Calculations on Cs2SiBrI5 in I4mm, #107 with r2SCAN yield a theoretical bandgap energy of 0.63 eV.
With PBE, we obtain for In6P5As in P3m1, #156 a theoretical bandgap energy of 0.18 eV.
With LDA, we obtain for ZrS2 in P4_2/nmc, #137 a theoretical bandgap energy of 0.70 eV. Experimentally, ZrS2 (C6, P-3m1) has a band gap of 1.68 eV (indirect).
Calculations on a sheet of Sb2Se2Te (-1.6% biaxial strain in its plane) with HSE06@PBE yield a theoretical bandgap energy of 1.08 eV.
Calculations on Sn5SiGe6 in P3m1 (+2% biaxial strain in the (11-20) plane) with PBE yield a theoretical bandgap energy of 0.00 eV.
Calculations on chalcopyrite AgGaSe2 (biaxially strained by +4.5% in the (001) plane) with PBEsol yield a theoretical bandgap energy of 0.16 eV. In the lab, unstrained AgGaSe2 (chalcopyrite, I-42d) shows a band gap of 1.8 eV (298 K, direct).
Calculations on PdNiSi2 in Pmn2_1, #31 (+3.6% shear, axes [001] and [100]) with r2SCAN yield a theoretical bandgap energy of 0.00 eV.
Calculations on LiScS2 in R-3m, #166 (biaxially strained by -3% in the (0001) plane) with HSE06 yield a theoretical bandgap energy of 2.06 eV.
Calculations on rocksalt NaBr in Fm-3m, #225 (biaxially strained by +0.75% in the (111) plane) with PBE+SOC yield a theoretical bandgap energy of 4.00 eV. When unstrained NaBr (NaCl structure, Fm-3m) is measured, the band gap is 7.5 eV.
With PBE, we obtain for Cd2ZnSe3 in Imm2, #44 a theoretical bandgap energy of 0.62 eV. As measured, Cd2ZnSe3 (alloy, P63mc) has a band gap of 1.99 eV (295 K, photoluminescence).
With HSE06@PBE, we obtain for Cs2CdSe2O6 in R-3m (-1.5% biaxial strain in the (10-10) plane) a theoretical bandgap energy of 5.56 eV.
Calculations on Sr2H2ClBr in P4mm, #99 with HSE06@PBE yield a theoretical bandgap energy of 5.05 eV.
With MS2, we obtain for In4Ga4P5As3 in Cm (+1.6% uniaxial strain along [010], other dimensions held) a theoretical bandgap energy of 0.56 eV.
With HSE06@PBE, we obtain for AlBN2 in P3m1, #156 (+4.5% (0001) biaxial strain, out-of-plane dimension fixed) a theoretical bandgap energy of 5.54 eV.
With rev-vdW-DF2, we obtain for Ga2NCl in P-6m2, #187 (at p = 2 GPa) a theoretical bandgap energy of 0.00 eV.
With PBE+D3(BJ), we obtain for CdMgZn2Te4 in Pmm2, #25 (ε_[010] = +1.5%, uniaxial) a theoretical bandgap energy of 1.30 eV.
Calculations on an atomically thin sheet of TlGaSeTe with rSCAN yield a theoretical bandgap energy of 1.60 eV.
With PBE, we obtain for Pb2HfSnO6 in Pmm2, #25 a theoretical bandgap energy of 2.75 eV.
With PBE, we obtain for In3GaO6 in R3, #146 (-3% (0001) biaxial strain, out-of-plane dimension fixed) a theoretical bandgap energy of 1.58 eV.
Calculations on AlIn3As4 in P-43m, #215 with PBE+D4+SOC yield a theoretical bandgap energy of 0.00 eV.
With PBEsol, we obtain for Mg4TeO7 in F-43m, #216 (biaxially strained by -1.2% in the (001) plane) a theoretical bandgap energy of 0.72 eV.
With LDA, we obtain for AlScTa2O8 in P2, #3 (at p = 4 GPa) a theoretical bandgap energy of 3.64 eV.
Calculations on Al2SbAs in R3m, #160 (biaxially strained by -2.4% in the (0001) plane) with PBEsol yield a theoretical bandgap energy of 0.49 eV.
Calculations on NbTaRuCo5 in Pmm2, #25 (at p = 7.5 GPa) with PBEsol yield a theoretical bandgap energy of 0.00 eV.